DFT (r2SCAN) run on WFe₂Al (Fm-3m) (remark: not the ground state) finished: magnetization M = 0.24 μB/atom
DFT-PBE run on chalcopyrite AgAlTe₂ finished: average volume per atom = 31.4 Å³ per atom; vs experimental value: volume = 29.31 Å³/atom (diffraction)
DFT-PBEsol run on delta′-Ti₂N, under biaxial strain of -1.5% in the (100) plane, other dimensions fixed finished: avg. NN distance r_NN = 2.020 Å, shortest N–neighbor distance in the first coordination shell = 2.019 Å, d_max from N to its first coordination shell = 2.061 Å
DFT-PBEsol run on InGaPAs (P-4m2), -0.75% biaxial strain in the (001) plane finished: lattice parameter a = 4.038 Å, lattice parameter c = 11.66 Å, ρ = 5.071 g cm⁻³, avg. NN distance r_NN = 2.461 Å, shortest Ga–neighbor distance in the first coordination shell = 2.395 Å, d_max from Ga to its first coordination shell = 2.457 Å
rev-vdW-DF2 run on CaHfLi₂Sn₄ (P4/mmm) finished: lowest Γ-point phonon frequency excluding acoustic modes (imaginary reported as negative) = 49.84 cm-1
DFT-PBEsol run on Lu4AsPSe3 (P-6m2) finished: average volume per atom = 25.0 Å³ per atom
PBE0@PBE run on LaYAl₂O₆ (P4/mmm), -0.8% [001] uniaxial strain finished: computed E_g^dir = 5.791 eV
DFT-PBEsol run on In₃Cu₃Sn₂ (Pmm2), keeping the Ag₃Cu₃Sn₂ lattice finished: N(E) within ~0.2 eV of E_F = 0.361 states/eV per atom
DFT (LDA) run on Na₂Cd₃Te₄ (P-43m) finished: stiffness matrix element C44 = 8.75 GPa
GFN1-xTB (tight binding) run on 2H-WSSe finished: average volume per atom = 17.8 Å³ per atom
rev-vdW-DF2 run on SbBN₂ (Pmmn), pressurized to 3 GPa finished: lattice parameter a = 2.706 Å, b lattice parameter = 4.698 Å, lattice parameter c = 7.071 Å, ρ = 5.933 g cm⁻³, avg. NN distance r_NN = 1.637 Å, shortest B–neighbor distance in the first coordination shell = 1.470 Å
PBE+D3(BJ) run on SiCO4 (Cmmm), at 15 GPa finished: computed E_g^dir = 2.029 eV
DFT-PBE run on ordered Na₀.₈Li₀.₂Br (I4/mmm), +1% [001] uniaxial strain finished: average volume per atom = 26.5 Å³ per atom
GFN1-xTB (tight binding) run on ordered W₀.₂₅Mo₀.₇₅S₂, two-dimensional structure finished: orientationally averaged effective hole mass (harmonic average) = 1.168 m_e
r2SCAN+D3(BJ) run on ordered AlP₀.₅As₀.₅ (R3m) finished: orientationally averaged effective hole mass (harmonic average) = 0.341 m_e, Hill-averaged shear modulus G_H = 48.42 GPa, E_Hill = 122.1 GPa, stiffness matrix element C11 = 159.3 GPa, stiffness matrix element C12 = 53.27 GPa
SevenNet-0 (machine-learned potential) run on NaYF₄ (R-3m) finished: stiffness matrix element C44 = 24.43 GPa, Voigt-Reuss-Hill Poisson ratio ν_VRH = 0.262, longitudinal acoustic velocity (polycrystalline average) = 4.951 km/s, transverse elastic wave velocity in the polycrystal = 2.810 km/s, elastic Debye temperature θ_D = 382.2 K